DFT results

| Crystal | Space group | Case | Functional | Remark | Result | measured |
|---|---|---|---|---|---|---|
| CrSi | P63/mmc | (11-20) surface, 6.2 Å film | PBE | doubtful | work function φ 5.0 eV | CrSi (P213): work function 3.47 eV (298 K) |
| TaNbCN | P63mc | neutral missing Nb atom, in-plane strain: -0.8% biaxial, plane: (0001), cell size: 32 atoms, μi = μi(pure element) | PET-OMAD-S (machine-learned potential) | - | formation energy E_f 2.7 eV | - |
| (11-20)-oriented ordered Cd0.5Zn0.5Te surface | P3m1 | slab thickness = 4.4 Å | r2SCAN | - | avg. NN distance rNN 2.622 Å; film thickness measured between the outermost atomic centers 2.914 Å; separation of the closest pair of atoms 2.571 Å | - |
| (11-20)-oriented CaAl2PbSi surface | P3m1 | slab thickness = 4.3 Å | PBE+D3(BJ) | doubtful: it includes the strain energy of another functional's geometry | surface energy per unit area 0.8 J/m^2 | - |
| ordered Sb2Se1.5Te1.5 | Pm | isolated sheet, layer number N = 1 | PBE+D3(BJ) | doubtful | electron affinity 4.6 eV | - |
| (11-20)-oriented rhombohedral GeTe surface | - | slab thickness = 10.4 Å | HSE06@PBE | - | IP 4.8 eV | - |
| CoRu7Ge4Si4 | P1 | well-separated dopants | r2SCAN | doubtful: the moment doesn't fit the electron count, so bands are partly filled on this k-mesh | total spin magnetic moment of the cell 2.745 μ_B; highest spin moment of any atom 1.308 μ_B | - |
| CaPd2Ge2 | I4/mmm | Sn dopant on a Ge site, 1 in every 10 substituted | SevenNet-0 (machine-learned potential) | - | substitution energy E_sub 0.2 eV | - |
| (010)-oriented Fe2SbAsS2 surface | P-1 | slab thickness = 10.8 Å | PBEsol | doubtful | surface energy per unit area 1.2 J/m^2 | - |
| Li2TaNbO6 | R3 | - | PBEsol | - | average volume per atom 11 A^3/atom | - |
| TiPdPt2Si3Ge | Pm | - | PET-OMAD-S (machine-learned potential) | doubtful: the cell and its end members may not have kept one structure | energy of mixing ΔE_mix (reference states: TiPt3Si3Ge and TiPd3Si3Ge, both in space group Pm) -3.618 meV/atom | - |
| Co2NiSi6 | I4/mmm | - | PBE | - | formation enthalpy -0.5 eV atom⁻¹ | - |
| ordered CdSe0.5Te0.5 | R3m | - | PET-OMat-S (machine-learned potential) | - | average volume per atom 33 A^3/atom | - |
| perovskite NaSbO3 | Pnma | - | PET-OMat-S (machine-learned potential) | - | average volume per atom 12 A^3/atom | volume 11.21 Å³/atom (diffraction) |
| ordered Ta0.5Nb0.5N | P-6m2 | S dopant on a N site, 1 in every 24 substituted | SevenNet-l3i5 (machine-learned potential) | - | substitution energy E_sub 1.5 eV | - |
| ordered Mg0.125Zn0.875O | Amm2 | Ag dopant on a Zn site (site 3 of 4), 1 in every 14 substituted | r²SCAN+D3(BJ)-ATM | - | total spin magnetic moment of the cell 1 μ_B; highest spin moment of any atom 0.276 μ_B | - |
| In2GaAl2P5 | Cm | neutral missing In atom (site 2 of 2), supercell of 30 atoms | r2SCAN | - | average outward displacement of the defect's nearest neighbors -0.212 Å; max. displacement of host atoms 0.332 Å | - |
| cubic SrSi2 | - | neutral missing Si atom, supercell of 24 atoms | PBEsol | - | average outward displacement of the defect's nearest neighbors -0.097 Å; max. displacement of host atoms 0.372 Å | - |
| InGaPAs | P3m1 | (11-20) surface, 4.1 Å film | HSE06@PBE | - | calculated VBM–CBM gap 2.6 eV | - |
| ilmenite CdSnO3 | R-3 | neutral missing O atom, supercell of 30 atoms | PBE | - | average outward displacement of the defect's nearest neighbors -0.103 Å; max. displacement of host atoms 0.265 Å | - |
| (001)-oriented ordered Hf0.5Zr0.5N surface | Pmmn | slab thickness = 5.5 Å | PBE | - | work function φ 3.5 eV | - |
| Sc | Fm-3m | - | PBEsol | - | bulk modulus B0 54 GPa | Sc (α, hcp, P63/mmc): bulk modulus 56.7 GPa (300 K) |
| (010)-oriented Ti3CoPd2Ge3 surface | Amm2 | slab thickness = 11.5 Å | WC | - | density of states N(E) averaged over approximately EF ± 0.2 eV 0.742 states/eV per atom | - |
| Mg2Cd2HgTe5 | R3m | - | PBEsol | - | formation enthalpy -0.5 eV atom⁻¹ | - |